With vdW-DF3-opt2, we obtain for RbCuO₂(100) surface (Cmcm) (4.9 Å slab) a calculated VBM–CBM gap of 1.10 eV.
With r²SCAN, we obtain for K₃BiAs₆Se₁₂ (P3̄) a calculated width of the largest electronic gap close to EF of 1.782 eV and a calculated energy of the lowest unoccupied state relative to the highest occupied state of 1.782 eV.
Calculations on Ru₄FeAl₅(110) surface (P4/mmm) (8.4 Å slab) with HSE yield an electronic density of states near the Fermi level (within about 0.2 eV) of 0.337 states/eV per atom, an electron spin polarization in an energy window around EF of -13.30 % and a max. atomic spin moment ms of 2.992 μB.
Calculations on CrZn₄Ir₄ (Cm) with optB86b-vdW yield a net magnetic moment μ of 0.17 μ_B/atom.
Calculations on Y₃PdIn₂Al₃(101̄0) surface (P6̄2m) (6.2 Å slab) with r²SCAN yield an electronic density of states near the Fermi level (within about 0.2 eV) of 0.878 states/eV per atom.
Calculations on the neutral Ca self-interstitial (Caᵢ) in Ca₂MgZn₃ (R3̄m) (24-site supercell, all Δμ = 0 relative to the elemental phases) with PET-MAD-S 1.6 (machine-learned potential) yield a defect formation enthalpy ΔHf of 1.59 eV.
Calculations on a Fe-on-W substitution (Fe_W) in V₂W (Fd3̄m) (Fe doping level: 25%) with r²SCAN yield an electronic density of states near the Fermi level (within about 0.4 eV) of 0.677 states/eV per atom, an electron spin polarization in an energy window around EF of 29.12 %, a net magnetic moment of the simulation cell (spin only) of 3.536 μB and a max. atomic spin moment ms of 3.026 μB.
Calculations on Mg₆Pt₂Ag(101̄0) surface (P3̄m1) (11.9 Å slab) with WC yield an electronic density of states near the Fermi level (within about 0.2 eV) of 0.357 states/eV per atom.
Calculations on ThCr2Si2-type BaRu₂As₂ (I4/mmm) with r²SCAN yield an electronic density of states near the Fermi level (within about 0.4 eV) of 0.373 states/eV per atom.
With r²SCAN+SOC, we obtain for WMoRuPt (Pmmm) an electronic density of states near the Fermi level (within about 0.4 eV) of 0.571 states/eV per atom.
With HSEsol, we obtain for a thin (100)-oriented layer of Pd₈Au₃ (roughly 8 Å in thickness, a {510} face of the cubic parent, outermost palladium substituted with silver) a work function of 4.85 eV.
With r²SCAN+D3(BJ), we obtain for the (11-20) surface of Sc5C (R-3m) (8.1 Å film) (remark: doubtful: it includes the strain energy of another functional's geometry) a γ_surf of 1.74 J m-2.
With vdW-DF-C09, we obtain for a neutral Si vacancy (site 4 of 9) in Sn2Ge5Si9 (P1) (32-atom cell, from the pure elements) (remark: doubtful: it includes the strain energy of another functional's geometry) a defect formation enthalpy ΔHf of 1.21 eV.
With HSE12s, we obtain for a thin (010)-oriented layer of ZrRuIn (film thickness ca. 12 Å, Miller indices {001} in the underlying tetragonal lattice, Zn substitution at the outermost In positions) a calculated VBM–CBM gap of 0.00 eV.
With EAM (force field), we obtain for Co₃NiAg₂Al₁₅ (Cm) (remark: doubtful: it relaxed to a cell whose proportions differ from the given one's by over 8%) an isotropic shear modulus μ (Hill approximation) of 37.68 GPa, an E_Hill of 100.2 GPa, a max. Γ phonon freq. (computed cell) of 301.2 cm⁻¹, a mixing enthalpy with respect to R3m CoNiAl₅ and R3m CoAgAl₅ of 3.917 meV/atom, a Voigt-Reuss-Hill Poisson ratio ν_VRH of 0.329 and a polycrystalline longitudinal elastic wave velocity vl of 5.833 km/s.
With r²SCAN+SOC, we obtain for Ga7Al7O12F2 (P-1) (middle pair) an electronic density of states near the Fermi level (within about 0.4 eV) of 0.091 states/eV per atom.
Calculations on a Mn-on-vanadium substitution (Mn_V) (site 1 of 2) in V₄GaSiN₂ (P6̄m2) (sublattice concentration 1/16) with r²SCAN (remark: doubtful: two programs disagree under PBEsol) yield a net magnetic moment of the simulation cell (spin only) of 1.397 μB and a max. atomic spin moment ms of 3.283 μB.
Calculations on the neutral Hf vacancy (VHf) (site 2 of 3) in Hf₃ZrSe₇Te (P3m1) (36-site supercell, all Δμ = 0 relative to the elemental phases) with mBEEF (remark: doubtful: it includes the strain energy of another functional's geometry) yield a defect formation enthalpy ΔHf of 7.91 eV.
With r²SCAN+rVV10, we obtain for AgRh₃Ni₃Pt₂ (Cm) (remark: doubtful: it includes the strain energy of another functional's geometry) a mixing enthalpy with respect to Fmm2 AgRh₃Pt₅ and Fmm2 AgRh₃Ni₅ of -30.11 meV/atom.
With r²SCAN, we obtain for Ca₃Ga₄Si₂(110) surface (C2/m) (7.8 Å slab) a work function of 4.06 eV.
Calculations on Sr₃Gd₄O₉ (R3) with GGA-PBEsol yield a unit cell dimension a of 5.964 Å and a lattice constant c of 25.50 Å.
With GGA-PBEsol, we obtain for Mg₂LaZn₄(100) surface (I4/mmm) (3.5 Å slab) a calculated VBM–CBM gap of 0.00 eV.
Calculations on the (100) surface of Sn4GeTe5 (I4) (4.9 Å film) with DFT-LDA yield an ionization potential (IP) of 4.65 eV.
With evGW0@r²SCAN, we obtain for a Sc-on-Ga substitution (ScGa) in Ga₂Te₅ (I4/m) (sublattice concentration 1/8) a calculated width of the largest electronic gap close to EF of 1.716 eV and a calculated energy of the lowest unoccupied state relative to the highest occupied state of 1.716 eV. Measurements on Ga2Te5 (I4/m) find a smallest direct gap of 1.36 eV (film, optical absorption corrected for scattering).